Calculated properties

According to DFT (PBE), HfTiO4 (hafnium titanate) (space group I-4m2, No. 119) (+1.5% (001) biaxial strain) has a lattice strain perpendicular to the (001) planes of -1.853 %.
According to optB88-vdW, Cs2BrCl (space group P4/mmm, No. 123) has an average volume per atom of 37.0 Å3/atom.
According to PBE+D3(BJ), MgSnO2 (space group P4mm) has a mass density of 4.251 g cm⁻³, an average nearest-neighbor distance of 2.055 angstrom, a unit-cell parameter a of 3.865 angstrom, a lattice constant c of 4.576 angstrom and a ⟨d⟩ from the Mg site to its 4 NNs of 2.001 angstrom.
At the GW (G0W0@PBE) level, HP3-silicon disulfide shows a theoretical minimum vertical band gap of 4.074 eV.
Experiment gives Mg3B2O6 (Pnnm) a = 4.497, b = 5.398, c = 8.416 Å (diffraction, on the paper's own axes). Experiment gives unstrained Mg3B2O6 (kotoite, Pnnm) a density of 3.1 g/cm³. According to DFT (PBEsol), kotoite (Mg3B2O6) (-4.5% (010) biaxial strain) has a unit-cell parameter a of 4.300 angstrom, a lattice constant b of 5.547 angstrom, a lattice constant c of 8.046 angstrom, a mass density of 3.297 g cm⁻³, an average nearest-neighbor distance of 1.545 angstrom and a shortest B–X distance (X in the first shell) of 1.364 angstrom.
As measured, Si0.5Ge0.5 (diamond-type random alloy, Fd-3m) has a highest zone-centre phonon of 490 cm⁻¹ (film, 300 K, Raman scattering). According to DFT (PBE), zinc-blende SiGe (remark: without LO-TO splitting) has a highest phonon wavenumber at q = 0 (without LO–TO splitting) of 395 cm⁻¹.
At the PET-MAD-S 1.6 (machine-learned potential) level, SnGeSi2O8 (space group C2) (+3% biaxial strain in the (001) plane) shows an average volume per atom of 16.0 Å3/atom.
As measured, unstrained HfS2 (P-3m1) has an electronic permittivity of 6.3 (in the basal plane, FTIR micro-reflectance) and a refractive index of 2.49. At the r²SCAN+D3(BJ)-ATM level, 1T-hafnium disulfide ([1-100] axis strained uniaxially by -2%) shows a minimum optical phonon frequency ω_min at the Γ point (imaginary modes negative) of 155.4 cm⁻¹, an average ε∞ of 7.561 and a polarization-averaged long-wavelength refractive index of 2.750.